Simulation summary

Compound	Space group	Case	Functional	Remark	Result	expt.
Ta-Ag-Cu compound TaAg₂Cu₃	P4mm, #99	at 4 gigapascals	r²SCAN+D3(BJ)-ATM	-	density of states within about 0.2 eV of the Fermi energy 0.482 states/eV per atom	-
As1 Ca2 Sb1 Zn1	Cmc2₁, #36	-	SevenNet-0 (machine-learned potential)	-	shear modulus (VRH average) 14.92 GPa; Young's modulus E in the Hill approximation 39.66 GPa; ν_H 0.329; aggregate compressional wave velocity V_P 3.686 km/s; S-wave velocity of the polycrystalline material 1.862 km/s; Debye temperature derived from elastic moduli 208.7 K	-
Cd-Cu-Zn compound CdCuZn₂	P4/mmm, #123	-	PBEsol	-	frequency of the lowest Γ-point optical mode (negative values denote imaginary frequencies) 81.73 cm^-1	-
InAlBP3	Cm	-	r2SCAN	-	cell volume per atom 18.6 Å^3/atom	-
As1 Li2 Ni4 P3	Amm2, #38	-	PET-OMat-S (machine-learned potential)	-	K_0 113 GPa	-
Al1 B1 N2	P4̄m2, #115	-	PBEsol	doubtful	c-axis component of the lattice thermal conductivity tensor at 300 K 96.11 W m-1 K-1	-
Mg-Sc-Au compound MgScAu₂	Fm3̄m, #225	-	r2SCAN	-	cell volume per atom 18.4 Å^3/atom	-
Ca2ZnCd3Ga2Al2	C2	+2.25% shear strain between [001] and [010]	r²SCAN+D4	-	density of states within about 0.2 eV of the Fermi energy 0.311 states/eV per atom; E(ε) − E(0) 1.060 meV/atom; shear stress τ 0.743 GPa	-
NiRe2O8	P-3m1	+3% biaxial strain in the (0001) plane	rVV10	-	cell volume per atom 15.3 Å^3/atom	-
zinc hafnium titanium oxide Zn₂HfTiO₆	R3, #146	-	PBEsol	doubtful	average electron effective mass 2.93 m₀	-
Mn2AlB2 MAB phase	Cmmm	+2% uniaxial strain along [100]	HSE06	-	cell volume per atom 8.9 Å^3/atom	unstrained Mn2AlB2 (Cmmm): volume 9.35 Å³/atom (diffraction)
Ge1 Pt3 Si2 Ti3	Imm2, #44	-	HSE06	-	unit cell dimension a 4.154 Å; length of lattice vector b 12.46 Å; unit cell dimension c 5.877 Å; crystallographic density D_x 9.362 g/cm^3; average nearest-neighbor distance ⟨d_NN⟩ 2.518 Å; mean interatomic distance between titanium and its 4 nearest neighbouring atoms 2.545 Å	-
copper bromide CuBr₃	R3̄m, #166	-	r²SCANh	-	cell volume per atom 26.5 Å^3/atom	-
scandium zinc nitride Sc₃ZnN	Pm3̄m, #221	-	HSE06	-	K_0 114 GPa	-
ordered Sn₀.₇₅Ge₀.₂₅O₂	P4̄m2, #115	under biaxial strain of +2% in the (110) plane, other dimensions fixed	HSE06	-	calculated E_g 2.46 eV	-
As3 Ba4 O14 Sb1	C2/m, #12	-	r2SCAN	doubtful: the cell and its end members may not have kept one structure	mixing enthalpy with respect to Imma Ba₂Sb₂O₇ and Imma Ba₂As₂O₇ -15.48 meV/atom	-